| Formula | Space group | System | experiment | Theory | Remark | Calculated energy band gap [eV] |
|---|---|---|---|---|---|---|
| rocksalt HfN | - | -2.4% biaxial strain in the (001) plane | unstrained HfN (Fm-3m): band gap 0 eV (a metal, no gap) | DFT-PBEsol | - | 0.00 |
| HfNi2Si2 | I4/mmm | - | - | RPBE | - | 0.00 |
| 2H-SiGe | - | +4.5% biaxial strain in the (0001) plane, other dimensions held | Si0.5Ge0.5 (alloy, amorphous): optical gap 1.43 eV (film, hydrogenated a-Si,Ge:H, about 50 at.% Ge, magnetron sputtered, Tauc plot) | revPBE | - | 0.00 |
| Bi2InGaO6 | P-6m2 | - | - | WC | - | 1.30 |
| Nb5N6 | P6_3/mcm | - | - | DFT-PBE | - | 0.00 |
| In4Ga2Sb3As3 | Cm | - | - | revTPSS | - | 0.00 |
| VWO4 | Pmn2_1 | - | - | DFT-PBE | - | 0.00 |
| CsBr | Pm-3m | on the lattice of CsI | unstrained CsBr (CsCl type, Pm-3m): band gap 7.3 eV (mostly low-temperature values) | GW (G0W0@PBE) | - | 6.11 |
| ferroelectric LiTaO3 | R3c | - | band gap 4.7 eV | DFT-HSE06 | - | 5.18 |
| CuAu-ordered InGaP2 | P-4m2 | - | InGaP2 (phase not stated): band gap 1.86 eV (lattice-matched to GaAs; varies with ordering) | DFT-PBE | - | 0.76 |
| Ga3AlAs3Sb | P3m1 | +2.4% biaxial strain in the (10-10) plane | - | DFT-HSE06 | doubtful: the step to a band edge, which was taken from another method's bands, may not hold here | 0.00 |
| clausthalite (PbSe) | - | -1% biaxial strain in the (111) plane | unstrained PbSe (Fm-3m): band gap 0.27 eV (powder, diffuse reflectance) | DFT-PBEsol | - | 0.00 |
| hexagonal BN | - | +2% uniaxial strain along [0001] | unstrained BN (hexagonal, P63/mmc): band gap 6.4 eV (approximate) | GLLB-SC | - | 6.50 |
| ReB | Cmcm | - | - | r²SCAN+rVV10 | - | 0.00 |
| Zn4HfSnO8 | P2/m | on the lattice of Cd4HfSnO8 | - | SCAN | - | 1.69 |
| In2SeS | - | atomically thin sheet, +1.5% biaxial strain in its plane | - | RPBE | - | 1.64 |